CaLaAg4 (space group Imm2) was studied in r2SCAN, where its formation energy equals -0.3 eV per atom. Within r2SCAN+rVV10, Bi2Ti4O11 (100) with a HoRh (100) overlayer is found to have a shortest distance across of 2.17 Å and an interface dipole of -0.0623 eV. Within r2SCAN+rVV10 with HSE06 band edges, the Bi4Se3 (0001)/SnO2 (101) interface (remark: this method failed a lab check: a barrier's change between two metals on one substrate) is found to have an electron barrier of -0.0400 eV and a hole barrier of 2.89 eV. the TbZn (111)/Ag2BaS2 (0001) interface was studied in r2SCAN+rVV10 with HSE06 band edges (remark: this method failed a lab check: a barrier's change between two metals on one substrate; 4f levels left out), where its electron barrier equals 0.112 eV and its hole barrier equals 1.88 eV. Within r2SCAN+rVV10, SnO2 (110) with a Na2O (110) overlayer, fit 2 is found to have a work of separation of 1.62 J/m², a shortest distance across of 2.02 Å and an interface dipole of -2.83 eV. Within r2SCAN+rVV10 with HSE06 band edges, the NbAs2 (20-1)/HfGeO4 (001) interface (remark: this method failed a lab check: a barrier's change between two metals on one substrate) is found to have an electron barrier of 1.83 eV and a hole barrier of 4.41 eV. α-dicobalt silicide was studied in r2SCAN, where its net magnetic moment equals 0.5 μB per atom. AlSb/Zn0.5Cd0.1875Mg0.3125Te on AlSb(110) was studied in HSE06 + SOC (remark: this method failed a lab check: barrier for electrons), where its electron barrier from the first layer into the second equals -0.0591 eV. Within r2SCAN+rVV10, Ta2C (0001) with a ScAs (100) overlayer is found to have a work of separation of 3.23 J/m², a shortest distance across of 2.65 Å and a contact potential of -0.708 eV. Within r2SCAN, the interface between Hf3Ni and a-Al2O3 (remark: a learned potential made the glass) is found to have a work function of the parted electrode of 3.49 eV and a unrelaxed work of separation of 3.64 J/m². Within r2SCAN+DMFT at 600 K with U = 6.6 eV, J = 1.05 eV and a fixed double counting, paramagnetic, tetragonal Fe5SiB2 (space group I4/mcm, tetragonal) (u: 6.6, j: 1.05, double counting: fixed, kelvin: 600) is found to have a paramagnet's gap by DMFT of 0.0 eV, a paramagnet's largest lasting local moment along one axis by DMFT of 1.18 μB and a largest instantaneous local moment along one axis by DMFT of 2.11 μB. As measured, Fe5SiB2 (I4/mcm) has a band gap of 0 eV (metallic, no gap). a Li3As (10-11)/cubic GaN (100) junction, fit 2 was studied in r2SCAN+rVV10 with HSE06 band edges, where its valence offset (film less substrate) equals 0.455 eV and its conduction offset (film less substrate) equals -1.47 eV. Within a dielectric-dependent hybrid + SOC, a β-AlGaO3/β-(Al0.25Ga0.75)2O3 heterostructure on β-AlGaO3(001) is found to have an electron barrier from the first layer into the second of -0.532 eV, a calculated first layer's gap of 6.35 eV and a calculated second layer's gap of 5.66 eV. Within r2SCAN+rVV10 with HSE06 band edges, Fm-3m BaO(100) on F-43m GaP(100) is found to have a valence offset (film less substrate) of -1.78 eV and a conduction offset (film less substrate) of -0.762 eV. ZrSe2 (0001) with a CaF2 (111) overlayer, fit 2 was studied in r2SCAN+rVV10, where its work of separation equals 0.221 J/m², its shortest distance across equals 2.94 Å and its interface dipole equals -0.0861 eV. Ti2AlN MAX phase was studied in r2SCAN, where its shear modulus equals 130 GPa and its Young's modulus equals 310 GPa. Measurements on Ti2AlN (P63/mmc) find a shear modulus of 120 GPa (211 MAX phase) and a Young's modulus of 286 GPa (MAX phase, hexagonal). the Zr (0001)/AgCoO2 (0001) interface was studied in r2SCAN+rVV10 with HSE06 band edges (remark: this method failed a lab check: a barrier's change between two metals on one substrate), where its electron barrier equals 1.49 eV and its hole barrier equals 1.31 eV. the interface between Cr3Ru and a-ZrO2 was studied in r2SCAN with HSE06 band edges (remark: a learned potential made the glass; doubtful), where its hole barrier equals 3.70 eV. a Ba2ZrO4 (001)/InAs (110) junction, fit 3 was studied in r2SCAN+rVV10 with HSE06 band edges, where its valence offset (film less substrate) equals -1.13 eV and its conduction offset (film less substrate) equals 3.19 eV. Within r2SCAN+rVV10 with HSE06 band edges, a Cu2ZnGeS4 (001)/Cu3NbS4 (100) junction is found to have a valence offset (film less substrate) of 0.764 eV and a conduction offset (film less substrate) of -0.153 eV. Fm-3m HfN(100) on Fm-3m ScN(100) was studied in r2SCAN+rVV10, where its shortest distance across equals 2.16 Å and its interface dipole equals -0.929 eV. Ga4GeO8 (001) with a HfS2 (0001) overlayer was studied in r2SCAN+rVV10, where its work of separation equals 0.307 J/m², its shortest distance across equals 2.85 Å and its interface dipole equals -0.0146 eV. Within r2SCAN+rVV10, TlInSe2 (100) with a WB2 (0001) overlayer is found to have a shortest distance across of 2.53 Å and an interface dipole of -0.0398 eV. Within r2SCAN+rVV10 with HSE06 band edges, the BaNb7O9 (001)/BiCuS2 (001) interface (remark: this method failed a lab check: a barrier's change between two metals on one substrate) is found to have an electron barrier of 0.0850 eV and a hole barrier of 1.12 eV. the a-Al0.5Er0.5O1.09N0.27/GaN interface was studied in r2SCAN with hybrid band edges (remark: a learned potential made the glass; this method failed a lab check: barrier for electrons; 4f levels left out), where its electron barrier equals 1.22 eV. monoclinic SrPt2Bi2 (space group P21/m, monoclinic) was studied in r2SCAN+rVV10, where its shear modulus equals 18 GPa and its Young's modulus equals 51 GPa. Within r2SCAN+rVV10, P63/mmc C(0001) on R-3c Ga2O3(0001) (remark: this method failed a lab check: work of separation) is found to have a work of separation of 0.483 J/m². Within r2SCAN+rVV10 with HSE06 band edges, Cmce BaB2Se6(001) on F-43m ZnSe(110) is found to have a valence offset (film less substrate) of 0.154 eV and a conduction offset (film less substrate) of 0.402 eV. Within r2SCAN+rVV10, cubic ZnS (110) with a Na2PtO2 (001) overlayer is found to have a work of separation of 0.336 J/m², a shortest distance across of 3.04 Å and an interface dipole of -0.734 eV. Within r2SCAN+rVV10, Li2O (111) with a RuO2 (101) overlayer is found to have a shortest distance across of 1.86 Å and an interface dipole of 1.52 eV. Within r2SCAN+rVV10, SrMoO4 (001) with a GaP (100) overlayer is found to have a work of separation of 0.867 J/m², a shortest distance across of 2.07 Å and an interface dipole of 1.31 eV. Within r2SCAN+rVV10 with HSE06 band edges, a K2HgO2 (110)/hexagonal CdS (10-10) junction is found to have a valence offset (film less substrate) of -0.284 eV and a conduction offset (film less substrate) of 0.812 eV.